Calculated properties

| Formula | Symmetry | System | Functional | Calculated smallest valence-to-conduction band gap at the same k-point [eV] | experiment |
|---|---|---|---|---|---|
| ZrTi3O8 | C222 | - | vdW-DF-cx | 2.228 | - |
| calcium fluoride | No. 26 | - | GW (G0W0 from PBE) | 10.59 | CaF2 (fluorite, Fm-3m): smallest direct gap = 11.7 eV (single crystal, Γ15-Γ1 interband transition, above exciton peak, reflection spectra) |
| Sr2CaMoO6 | Fm-3m | - | GW (G0W0 from PBE) | 3.514 | Sr2CaMoO6 (P21/c): band gap = 2.7 eV (powder, diffuse reflectance) |
| rock-salt rubidium fluoride | - | - | GW (G0W0 from LDA) | 9.167 | band gap = 10.3 eV (NaCl structure) |
| ZrGeO4 | P-4m2 | - | GW (G0W0 from PBE) | 2.047 | - |
| cadmium sulfide | No. 186 | uniaxial strain ∥ [0001]: -0.75% | HSE06@PBE | 2.057 | unstrained CdS (sphalerite, F-43m): band gap = 2.42 eV (298 K) |
| TiAlBaLaO$_6$ | No. 216 | lattice parameters set to LaPbAlTiO$_6$ values | B3LYP | 4.761 | - |
| MoW$_3$Se$_8$ | No. 25 | - | HSE06@PBE | 1.479 | - |
| MgCdSnGeO6 | R3 | -2% uniaxial strain along [1-100] | HSE06@PBE | 3.264 | - |
| strontium titanate | No. 99 | biaxial ε$_∥$ = +1.6%, (001) plane | GW (G0W0 from LDA) | 3.679 | unstrained SrTiO3 (Pm-3m): smallest direct gap = 3.85 eV (spectroscopic ellipsometry at room temperature) |
| chlorargyrite (silver chloride) | - | ε$_{biax}$ = -3% in the (111) plane, all other strains zero | HSE06@PBE | 4.353 | unstrained AgCl (Fm-3m): smallest direct gap = 5.15 eV (single crystal, direct transition at zone centre) |
| BiMg$_{14}$LiO$_{16}$ | No. 123 | biaxial ε$_∥$ = +1%, (001) plane | PBEsol | 2.414 | - |